Simulation summary

According to r2SCAN meta-GGA, KHg2-type SrAl2 has a cell parameter a of 4.805 angstrom, a cell length b of 7.929 angstrom, a lattice constant c of 7.905 angstrom, a crystallographic density Dx of 3.123 g/cm³ and a mean distance to the closest neighbouring atom of 2.930 angstrom. In the lab, it shows a = 4.801, b = 7.905, c = 7.974 Å (diffraction, on the paper's own axes) and a density of 3.12 g/cm³ (orthorhombic).
According to r2SCAN meta-GGA, Al4NP2As (space group Pmm2) (+1% uniaxial strain along [001]) has a cell parameter a of 3.718 angstrom, a cell length b of 3.721 angstrom, a lattice constant c of 10.39 angstrom, a crystallographic density Dx of 2.989 g/cm³, a mean distance to the closest neighbouring atom of 2.235 angstrom and a shortest As–neighbor distance in the first coordination shell of 2.392 angstrom.
According to r2SCAN meta-GGA, tetragonal Fr2AsCl5 (space group I4mm) ((001)-plane biaxial strain: +1.5%) has a cell parameter a of 7.977 angstrom, a lattice constant c of 9.426 angstrom, a crystallographic density Dx of 3.866 g/cm³, a mean distance to the closest neighbouring atom of 2.729 angstrom, a shortest Cl–neighbor distance in the first coordination shell of 2.209 angstrom and a maximum first-shell bond length around chlorine of 2.509 angstrom.
According to r2SCAN meta-GGA, CaCu5-type SrPt5 has a cell parameter a of 5.449 angstrom, a lattice constant c of 4.359 angstrom, a crystallographic density Dx of 15.75 g/cm³ and a mean distance to the closest neighbouring atom of 2.764 angstrom. As measured, it has a = 5.397, c = 4.364 Å (Cu5Ca type, X-ray diffraction) and a density of 16.14 g/cm³ (Cu5Ca type).
According to r2SCAN meta-GGA, tetragonal AlB4N5 (space group I-4m2) ((001)-plane biaxial strain: -1.5%) has a cell parameter a of 2.605 angstrom, a lattice constant c of 19.29 angstrom, a crystallographic density Dx of 3.560 g/cm³, a mean distance to the closest neighbouring atom of 1.600 angstrom, a shortest Al–neighbor distance in the first coordination shell of 1.802 angstrom and a maximum first-shell bond length around aluminum of 1.802 angstrom.
At the HSE06 hybrid DFT level, CdZn4S3Te2 (space group R3m) (at 2 GPa) shows a cell parameter a of 4.061 angstrom, a lattice constant c of 49.95 angstrom, a crystallographic density Dx of 5.066 g/cm³, a mean distance to the closest neighbouring atom of 2.399 angstrom, a shortest Te–neighbor distance in the first coordination shell of 2.564 angstrom and a maximum first-shell bond length around tellurium of 2.784 angstrom.
At the r2SCAN meta-GGA level, chalcopyrite ZnGeSb2 ((001)-plane biaxial strain: -1.5%) shows a cell parameter a of 6.027 angstrom, a lattice constant c of 12.33 angstrom, a crystallographic density Dx of 5.658 g/cm³, a mean distance to the closest neighbouring atom of 2.621 angstrom, a shortest Ge–neighbor distance in the first coordination shell of 2.648 angstrom and a maximum first-shell bond length around germanium of 2.648 angstrom.
According to DFT (PBEsol), hexagonal LaPt3Al2 (space group P6/mmm) has a cell parameter a of 5.591 angstrom, a lattice constant c of 3.958 angstrom, a crystallographic density Dx of 12.06 g/cm³, a mean distance to the closest neighbouring atom of 2.666 angstrom and a mean separation ⟨d⟩ between platinum and its 8 closest neighbors of 2.675 angstrom.
At the r2SCAN meta-GGA level, B31 NiSi (+2% [100] uniaxial strain) shows a cell parameter a of 5.238 angstrom, a cell length b of 3.274 angstrom, a lattice constant c of 5.591 angstrom, a crystallographic density Dx of 6.011 g/cm³, a mean distance to the closest neighbouring atom of 2.273 angstrom and a shortest Ni–neighbor distance in the first coordination shell of 2.273 angstrom. In experiments on NiSi (Pnma), a = 5.18, b = 3.34, c = 5.62 Å (diffraction, on the paper's own axes). In experiments on unstrained NiSi (Pnma), the density is 5.99 g/cm³.
According to r2SCAN meta-GGA, orthorhombic Bi2SiO5 (space group Cmc21) ((100)-plane biaxial strain: -1.5%) has a cell parameter a of 15.40 angstrom, a cell length b of 5.407 angstrom, a lattice constant c of 5.260 angstrom, a crystallographic density Dx of 7.974 g/cm³, a mean distance to the closest neighbouring atom of 1.893 angstrom and a shortest Si–neighbor distance in the first coordination shell of 1.609 angstrom. Experiment gives Bi2SiO5 (Cmc21) a = 15.19, c = 5.314 Å (on the paper's own axes).
At the r2SCAN meta-GGA level, Al2BAs3 (space group I-4m2) (+0.75% biaxial strain in the (001) plane) shows a cell parameter a of 3.804 angstrom, a lattice constant c of 16.50 angstrom, a crystallographic density Dx of 4.028 g/cm³, a mean distance to the closest neighbouring atom of 2.314 angstrom, a shortest As–neighbor distance in the first coordination shell of 2.216 angstrom and a maximum first-shell bond length around arsenic of 2.425 angstrom.
At the r2SCAN meta-GGA level, tetragonal AuInTe2 (space group I-42d) shows a cell parameter a of 6.440 angstrom, a lattice constant c of 12.87 angstrom, a crystallographic density Dx of 7.056 g/cm³ and a mean distance to the closest neighbouring atom of 2.765 angstrom.
At the HSE06 hybrid DFT level, monoclinic BeSnPAs (space group Cc) shows a cell parameter a of 7.774 angstrom, a cell length b of 7.774 angstrom, a lattice constant c of 6.738 angstrom, a crystallographic density Dx of 4.650 g/cm³, a mean distance to the closest neighbouring atom of 2.292 angstrom and a conventional unit-cell parameter β of 125.0 °.
According to r2SCAN meta-GGA, tetragonal InGaAl2N4 (space group P-42m) has a cell parameter a of 4.558 angstrom, a lattice constant c of 4.558 angstrom, a crystallographic density Dx of 5.165 g/cm³, a mean distance to the closest neighbouring atom of 1.944 angstrom, a shortest Ga–neighbor distance in the first coordination shell of 1.975 angstrom and a maximum first-shell bond length around gallium of 1.975 angstrom.
According to HSE06 hybrid DFT, monoclinic SiSSe (space group Cc) (remark: doubtful: two programs disagree under PBEsol) has a cell parameter a of 8.139 angstrom and a cell length b of 8.198 angstrom.
At the r²SCAN+D3(BJ) level, monoclinic As2Se3 ((010)-plane biaxial strain: +1.5%) shows a cell parameter a of 4.406 angstrom, a cell length b of 9.929 angstrom, a lattice constant c of 12.98 angstrom, a crystallographic density Dx of 4.795 g/cm³, a mean distance to the closest neighbouring atom of 2.411 angstrom and a shortest Se–neighbor distance in the first coordination shell of 2.394 angstrom. In experiments on As2Se3 (P21/c), a = 4.284 Å (X-ray diffraction, on the paper's own axes). In experiments on unstrained As2Se3 (monoclinic, P21/c), the density is 4.85 g/cm³ (single crystal, 293 K).